DFT results

With DFT-PBEsol, we obtain for triclinic IrSnTe4 [P-1] a volume of 27.2 Å³/atom.
With DFT-r2SCAN, we obtain for tetragonal NaK2Cl3 [I4/mmm] a volume of 28.4 Å³/atom.
With BEEF-vdW, we obtain for antiperovskite Lu3InN a volume of 20.8 Å³/atom. Experimentally, it has a volume of 20.39 Å³/atom (diffraction).
With rVV10, we obtain for 3R-tungsten disulphide [R3m] (-2.4% uniaxial strain along [1-100]) a volume of 18.3 Å³/atom. As measured, unstrained WS2 (R3m) has a volume of 17.74 Å³/atom (diffraction).
With rVV10, we obtain for trigonal ordered Hf0.25Zr0.75S0.25Te1.75 [P3m1] a volume of 30.3 Å³/atom.
With vdW-DF-C09, we obtain for cubic HfCu4Au [F-43m] a volume of 13.4 Å³/atom.
With optPBE-vdW, we obtain for tetragonal Zn2SbBr [I-42d] a volume of 30.2 Å³/atom.
Calculations on tetragonal barium orthogermanate [I4/mmm] with rigid-ion Morse (force field) yield a volume of 14.6 Å³/atom.
With DFT-PBEsol, we obtain for rhombohedral Sr2FeAuO6 [R-3] (remark: not the ground state) a volume of 12.0 Å³/atom.
Calculations on orthorhombic ordered Ba0.5Sr0.5AuGaSn2 [Amm2] with DFT-PBEsol yield a volume of 25.1 Å³/atom.
Calculations on NaSe [R3m] with DFT-PBEsol yield a volume of 25.3 Å³/atom.
With r²SCAN+D3(BJ), we obtain for monoclinic BiSbSTeSe [Cm] (-1% biaxial strain in the (100) plane) a volume of 29.1 Å³/atom.
Calculations on rhombohedral Au8SF6 [R-3] with TM yield a volume of 15.9 Å³/atom.
With PET-OMat-S (machine-learned potential), we obtain for orthorhombic Hf2ZrAu3Ag3Zn3 [Imm2] a volume of 17.8 Å³/atom.
With DFT-r2SCAN, we obtain for tetragonal Sc3CoIrSn [I4/mmm] (remark: doubtful: it relaxed to a cell whose proportions differ from the given one's by over 8%) a volume of 18.4 Å³/atom.
With DFT-PBEsol, we obtain for tetragonal sodium tetrafluorobromate(III) [I-4] (remark: doubtful) a volume of 20.1 Å³/atom.
Calculations on tetragonal Pt5Mg [P4/mmm] with DFT-r2SCAN yield a volume of 15.3 Å³/atom.
With DFT (LDA), we obtain for orthorhombic Fe6Al3VSi2 [Cmmm] a volume of 10.7 Å³/atom.
With MACE-MPA-0 (machine-learned potential), we obtain for tetragonal thallium(I) tungstate [I-42m] a volume of 28.5 Å³/atom.
With vdW-DF3-opt2, we obtain for TaNbCuAl3 [R3m] a volume of 14.9 Å³/atom.
Calculations on Nb3Ir2NiZnAl2 [Amm2] with MACE-MPA-0 (machine-learned potential) yield a volume of 15.3 Å³/atom.
With GFN1-xTB (tight binding), we obtain for rhombohedral SnGe6Pb [R3m] a volume of 27.3 Å³/atom.
Calculations on Sn3NbS2Se3 [P3m1] with r²SCAN+rVV10 yield a volume of 24.5 Å³/atom.
Calculations on ScZrAl [P4/nmm] with DFT-r2SCAN yield a volume of 21.0 Å³/atom.